| compound | symmetry | system | theory | remark | result | measured |
|---|---|---|---|---|---|---|
| In3GaAs4 | P3m1 | - | DFT (PBEsol) | - | mass density 5.518 g/cm³; average distance from each atom to its closest neighbor 2.566 Å; unit cell dimension a 4.221 Å; c 13.93 Å; As-site bond length averaged over the 4 nearest neighbours 2.594 Å | - |
| ReRh | P4/mmm, No. 123 | - | vdW-DF-C09 | - | cell volume per atom 14.0 Å³/atom | - |
| SnCuPF | P4/mmm, No. 123 | - | DFT (PBE) | - | cell volume per atom 17.9 Å³/atom | - |
| EuCu₈Si₄ | I4/m, No. 87 | - | PBE+U | - | net magnetization 0.54 μB per atom | - |
| Sn₃GeO₄ | P2₁, No. 4 | under biaxial strain of -3% in the (010) plane | rev-vdW-DF2 | - | unit cell dimension a 3.748 Å; lattice constant b 11.83 Å; c 6.218 Å; mass density 5.935 g/cm³; average distance from each atom to its closest neighbor 2.040 Å; minimum first-shell distance around Ge 1.926 Å | - |
| In₂GaP₃ | Imm2, No. 44 | uniaxial [100] strain of +1.5%, laterally clamped | HSE06@PBE | - | calculated band gap 1.69 eV | - |
| B2 PdMn | Pm-3m | - | DFT (PBEsol) | - | net magnetization 0.00 μB per atom | - |
| ScCd4 | I4/m | -3% uniaxial strain along [001] | MACE-MPA-0 (machine-learned potential) | - | cell volume per atom 22.0 Å³/atom | - |
| MoTeSe | - | 2D slab | PET-OMat-S (machine-learned potential) | - | mean 2D Young's modulus 66.11 N/m | - |
| YAl7N8 | Cmmm | - | HSE06@PBE | - | calculated lowest direct band-gap energy E_dir 4.562 eV | - |
| MnCu₇Bi₄ | Amm2, No. 38 | - | DFT (PBEsol) | - | DOS within ~0.4 eV of E_F 0.428 states/eV per atom; spin polarization P close to the Fermi level -15.78 %; maximum atom-resolved spin moment 3.284 Bohr magnetons | - |
| Ti₂S₃Se | - | 2D slab, uniaxial Δa/a_0 = +2%, with a the shortest lattice vector | revPBE | - | valence band maximum below the vacuum level 6.25 eV | - |
| HfZrO₄ | P-4m2, No. 115 | - | DFT-LDA | without LO-TO splitting | ω_max(Γ) 666 cm^-1 | - |
| Ga₂InN₃ | R3, No. 146 | -0.8% strain applied along the [0001] axis | mBJ | - | directionally averaged hole effective mass (harmonic mean) 0.544 m_e | - |
| NaNbO₂ | P6₃/mmc, No. 194 | - | optB88-vdW | - | Hill-averaged shear modulus G_H 107.5 GPa; aggregate Young's modulus Y (VRH) 261.8 GPa; elastic stiffness c11 364.2 GPa; elastic stiffness c12 107.6 GPa; elastic stiffness c13 55.28 GPa | - |
| La2ScAlO6 | P4/mmm | on the lattice of La2FeAlO6 | DFT (PBE) | - | average distance from each atom to its closest neighbor 2.025 Å; Sc-site bond length averaged over the 6 nearest neighbours 1.970 Å | - |
| GeHf₂N₄ | Pm, No. 6 | - | PBEsol0 | - | calculated band gap 3.11 eV | - |
| MnPtNi₆ | Fm-3m, No. 225 | - | DFT (PBE) | - | net magnetization 0.91 μB per atom | - |
| Li3AlAs2Mo2O14 | P-1 | -1.2% uniaxial strain along [001] | SevenNet-0+D3(BJ) (machine-learned potential) | - | cell volume per atom 11.2 Å³/atom | unstrained Li3AlAs2Mo2O14 (P-1): volume 11.31 Å³/atom (298 K, diffraction) |
| Co₂Mn | I4/mcm, No. 140 | - | PET-OMat-S (machine-learned potential) | - | cell volume per atom 11.1 Å³/atom | - |
| HfTiO4 | I-4m2 | +2% biaxial strain in the (001) plane | GW (G₀W₀@PBE) | - | calculated lowest direct band-gap energy E_dir 4.146 eV | - |
| MgZrO₃ | P4mm, No. 99 | - | PBE+D3(BJ) | doubtful: the cell is unstable against strain in DFT | elastic stiffness c11 168.1 GPa; elastic stiffness c12 28.56 GPa; elastic stiffness c13 57.66 GPa; elastic stiffness c33 56.54 GPa; elastic stiffness c44 -1676 GPa | - |
| WMoS₂Se₂ | Pm, No. 6 | under biaxial strain of -1% in the (001) plane | PBE+D3(BJ) | - | average electron effective mass 0.54 m_e | - |
| GeSiO4 | P321 | -2% biaxial strain in the (0001) plane | DFT (PBEsol) | - | average electron effective mass 0.56 m_e | - |